Calculated properties

Experimentally, CdGeAs2 (I-42d) has a band gap of 0.57 eV.
Q: What does HSE06 give for chalcopyrite cadmium germanium diarsenide in I4̄2d, No. 122?
A: The computed largest gap near E_F is 0.506 eV and the computed energy gap between occupied and unoccupied states is 0.506 eV.

Q: What does DD-PBE0 give for a neutral gallium vacancy defect (site 2 of 2) in CsGaSe₂ in C2, No. 5 (32-site supercell)?
A: The computed largest gap near E_F is 2.018 eV, the total magnetization of the cell is 1 μ_B and the max. atomic spin moment m_s is 0.195 μ_B.

Task: estimate the RS-DDH result for Ac₂MnO₂Se₂ in P1̄, No. 2.
Answer: computed largest gap near E_F 2.886 eV, computed energy gap between occupied and unoccupied states 2.886 eV and max. atomic spin moment m_s 4.208 μ_B

Task: estimate the HSE06+D3(BJ) result for iodine incorporated on the selenium sublattice (site 1 of 3) in Sn₂PtS₃Se₃ in P3m1, No. 156 (substitution level 1/12) (remark: doubtful).
Answer: computed largest gap near E_F 0.656 eV

Task: estimate the PBEsol result for antimony incorporated on the arsenic sublattice in CuAl₃As₂Se₂ in P4̄m2, No. 115 (substitution level 1/8).
Answer: computed largest gap near E_F 0.755 eV and computed energy gap between occupied and unoccupied states 0.755 eV

Q: What does HSE06 give for K₂CdGeO₄ in I4̄, No. 82?
A: The computed largest gap near E_F is 4.045 eV and the computed energy gap between occupied and unoccupied states is 4.045 eV.

Task: estimate the HSE06 result for a neutral selenium antisite on the bismuth site in Cu₂BiInSe₄ in I4̄2m, No. 121 (32-site supercell) (remark: doubtful: the run may have ended in a false, metastable or unconverged electronic or spin state).
Answer: computed largest gap near E_F 1.019 eV and computed energy gap between occupied and unoccupied states 0.000 eV

Task: estimate the HSE06 result for copper incorporated on the cadmium sublattice (site 3 of 3) in ordered Cd₀.₅Hg₀.₅Te in P3m1, No. 156 (substitution level 1/9).
Answer: computed largest gap near E_F 0.482 eV and computed energy gap between occupied and unoccupied states 0.000 eV